Simulation summary

1. ScN in P63/mmc: BLYP calculated band gap 0.54 eV; vs lab value: ScN (Fm-3m): band gap 0.9 eV
2. W3MoSe6Te2 in P3m1: HSE06@PBE calculated band gap 0.98 eV
3. K3SbTe4 in I-43m: MACE-MPA-0 (machine-learned potential) (remark: without LO-TO splitting) ω_max(Γ) 180 1/cm
4. SnGe7Si4 in Cm: DFT (PBE) lattice constant a 15.07 Å, length of lattice vector b 4.042 Å, c 9.657 Å, density 4.343 g/cm3, average distance from each atom to its closest neighbor 2.439 Å, β (conventional cell) 105.9 degrees
5. MgCd2ZnO4 in Pm, +0.8% biaxial strain parallel to (100): DFT (PBEsol) lattice constant a 5.194 Å, length of lattice vector b 3.435 Å, c 6.178 Å, density 5.702 g/cm3, average distance from each atom to its closest neighbor 2.027 Å, minimum distance from Cd to its nearest neighbors 2.187 Å
6. KCsClI in P4/mmm, at 2 gigapascals: DFT (PBEsol) effective mass of electrons 0.39 m_e
7. Fe9Co5Ni2 in P4/mmm, under uniaxial strain of -3.6% in the [100] direction, other dimensions fixed: MEAM (force field) energy relative to the unstrained structure 11.76 meV atom⁻¹, axial stress under uniaxial loading (tensile positive) -9.432 GPa
8. ScTaO4 in Cmmm: DFT-LDA (remark: doubtful: it includes the strain energy of another functional's geometry) formation energy -3.54 eV per atom
9. CoPtPd2Si4 in Pm, -0.75% uniaxial strain along [001]: WC density of states within about 0.2 eV of the Fermi energy 0.265 states/eV per atom
10. HfZr2NbO8 in Pmm2: SevenNet-l3i5 (machine-learned potential) (remark: without LO-TO splitting) ω_max(Γ) 634 1/cm
11. wurtzite BP in P63mc, -3% strain applied along the [11-20] axis: LDA (VWN) calculated band gap 0.59 eV; vs lab value: unstrained BP (F-43m): band gap 2.0 eV (300 K)
12. Cu2CdSnO4 in P4mm: DFT (r2SCAN) density of states within about 0.2 eV of the Fermi energy 0.282 states/eV per atom, spin polarization around the Fermi energy -18.07 %